Calculated properties

MnFeNi4Pt2 [P-4m2, No. 115]; DFT (PBE); calculated band gap: 0.00 eV
CuAu-ordered InGaP2; GW (G0W0@PBEsol); calculated band gap: 1.38 eV [measured: InGaP2 (alloy, F-43m): band gap 1.9 eV (295 K)]
antifluorite Mg2C; PBE0@PBE; calculated band gap: 2.04 eV
SnGe3O8 [Pmmm, No. 47], (001) in-plane biaxial strain of -1.5%; DFT (PBE); calculated band gap: 1.13 eV
TiNbAl6 [C2/m, No. 12], (100) in-plane biaxial strain of +2%; rev-vdW-DF2; calculated band gap: 0.00 eV
Mg2AsI [P3m1], -0.75% biaxial strain in the (10-10) plane; DFT (PBE); calculated band gap: 1.53 eV
Rb2PbCl6 [Fm-3m]; r2SCAN0; calculated band gap: 3.21 eV
LiCrS2 [C2/m, No. 12], +0.5% uniaxial deformation along [001]; r2SCAN meta-GGA; calculated band gap: 1.50 eV
W3Hf5Si6Ge2 [Pmm2, No. 25], with the lattice vectors of W3Ti5Si6Ge2; DFT-LDA; calculated band gap: 0.00 eV
In5Ga3Se6S2 [P3m1, No. 156], +1.6% uniaxial deformation along [0001]; r2SCAN+rVV10; calculated band gap: 1.02 eV
CaCd2ZnO4 [Pm, No. 6], +3.6% [010]/[001] shear strain; HSE06@PBE; calculated band gap: 2.00 eV
InSc2AlO6 [R3, No. 146], +1.5% biaxial strain in (0001), no Poisson relaxation; LAK; calculated band gap: 4.46 eV
Ti2RuFeO6 [R3, No. 146]; RPBE; calculated band gap: 0.00 eV
MoAsBr [P-6m2, No. 187]; revPBE; calculated band gap: 0.00 eV
ScGaAl2N4 [Cm, No. 8], -4.5% uniaxial deformation along [010]; HSE06 hybrid DFT; calculated band gap: 4.16 eV
Ti2PtPdSi4 [Pm, No. 6], P = 10 GPa; DFT (PBE); calculated band gap: 0.00 eV
GeBr4 [P21/c], +3% biaxial strain in the (001) plane; HSE06@PBE; calculated band gap: 4.18 eV
Cs2PbO3 [Cmc2_1, No. 36]; HSE06@PBE; calculated band gap: 2.73 eV
HfWO5 [I4mm], at 1.5 GPa; DFT (PBE); calculated band gap: 1.64 eV
RbBiO3 [Pm-3m, No. 221]; BLYP; calculated band gap: 0.00 eV
CdZnMo2O8 [P2]; DFT (PBE); calculated band gap: 2.28 eV
Pd3Nb2Se8 [Pbam, No. 55], -3.6% uniaxial deformation along [100]; HSE06@PBE (remark: doubtful: the k-points may have missed a band edge, or a crossing of bands); calculated band gap: 0.95 eV
Y3TaO7 [Cmcm, No. 63]; revPBE; calculated band gap: 3.48 eV
NbWS3Se [P3m1]; PBE+D3(BJ); calculated band gap: 0.00 eV